Calculated properties

We ran optB88-vdW on Sn2CN4 (space group Aea2) and found that its V/N is 18.9 Å3/atom.
We ran vdW-DF-cx on PtSSe (space group C2/m) (+2.4% (100) biaxial strain) and found that its V/N is 21.6 Å3/atom.
When IrPS (space group P213) is calculated with DFT (LDA), the V/N is 14.8 Å3/atom.
When Pb2MgSSe2 (space group P3m1) is calculated with PET-OMat-S (machine-learned potential), the V/N is 25.8 Å3/atom.
When Cd3HgSTe3 (space group R3m) is calculated with DFT (LDA), the V/N is 30.9 Å3/atom.
When Li (space group Im-3m) is calculated with DFT-HSE06, the V/N is 20.7 Å3/atom. In the lab, it shows a volume of 21.63 Å³/atom (293 K, diffraction).
When BiCoSe (space group Pmn2_1) is calculated with PET-OMat-S (machine-learned potential), the V/N is 20.1 Å3/atom.
When Hf2N (space group R-3m) is calculated with optPBE-vdW, the V/N is 15.7 Å3/atom.
We ran DFT-PBEsol on Ir9TiHf2 (space group P-3m1) and found that its V/N is 14.8 Å3/atom.
When CuIrTi (space group Cmcm) (at 7.5 GPa) is calculated with DFT-HSE06, the V/N is 13.5 Å3/atom.
We ran r2SCAN+D3(BJ) on HfTeS4 (space group C2/m) and found that its V/N is 23.6 Å3/atom.
We ran DFT-r2SCAN on PdNiAgIn2 (space group P3m1) (at 4 GPa) and found that its V/N is 17.5 Å3/atom.
We ran DFT-HSE06 on Cu2BaSrAs2 (space group P-3m1) and found that its V/N is 23.9 Å3/atom.
We ran DFT-r2SCAN on In5GaAs2Sb4 (space group P3m1) and found that its V/N is 32.0 Å3/atom.
We ran r2SCAN+SOC on In2AsN (space group P4/mmm) (at 6 GPa) and found that its V/N is 17.2 Å3/atom.
When Bi2O2S (space group P-3m1) (+2% (0001) biaxial strain) is calculated with SOGGA11, the V/N is 18.6 Å3/atom.
When Zr2N2Se (space group P6_3/mmc) (at 8 GPa) is calculated with DFT-r2SCAN, the V/N is 14.6 Å3/atom.
When CsRbHCl (space group R3m) (+1.6% biaxial strain in the (0001) plane) is calculated with DFT-r2SCAN, the V/N is 35.4 Å3/atom.
When PdPt2B (space group Imma) is calculated with DFT-r2SCAN, the V/N is 13.5 Å3/atom.
When Bi3Mg4Cs (space group P4/mmm) is calculated with DFT-PBEsol, the V/N is 32.8 Å3/atom.
We ran DFT-PBEsol on CsSbI6 (space group R-3m) and found that its V/N is 42.3 Å3/atom.
We ran DFT-PBEsol on Pt2Ti2Mg (space group Immm) and found that its V/N is 16.6 Å3/atom.
We ran rev-vdW-DF2 on TaHf3P4 (space group P3m1) and found that its V/N is 17.4 Å3/atom.
We ran DFT-PBEsol on CsKPbF6 (space group P3m1) and found that its V/N is 18.3 Å3/atom.